{"formula": "BaZrN2", "sg": "I-42d", "xc": "PBEsol", "speed of sound (longitudinal, polycrystalline) [km/s]": 4.682, "transverse wave speed c_T in a polycrystalline solid [km/s]": 2.223, "elastic Debye temperature θ_D [K]": 279.3}
{"formula": "NaIF2", "sg": "P63/mmc", "xc": "HSE06", "calculated energy band gap [eV]": 1.9}
{"formula": "Cd3Hg3S2Se4", "sg": "P1", "xc": "GAM", "heat of formation [eV/atom]": -0.3}
{"formula": "Al2Ga3BAs6", "sg": "P3m1", "case": "+0.8% biaxial strain parallel to (0001)", "xc": "PBEsol", "min. optical phonon freq. at Γ (imag. as negative) [cm^-1]": 40.56}
{"formula": "silver aluminium sulfide", "sg": "R-3m", "case": "-2.4% [1-100] uniaxial strain", "xc": "PBEsol", "calculated smallest valence-to-conduction band gap at the same k-point [eV]": 2.006, "experiment": "unstrained AgAlS2 (I-42d): band gap = 3.13 eV (single crystal, room-temperature gap)"}
{"formula": "Al3CuNi2", "sg": "Cmmm", "xc": "HSE12s", "calculated energy band gap [eV]": 0.0}
{"formula": "zirconium diantimonide", "sg": "P4/nmm", "xc": "PBEsol", "bulk resistivity at room temperature [uOhm cm]": 36}
{"formula": "niobium monoxide", "sg": "Pm-3m", "xc": "PET-OMat-S (machine-learned potential)", "min. optical phonon freq. at Γ (imag. as negative) [cm^-1]": 134.5}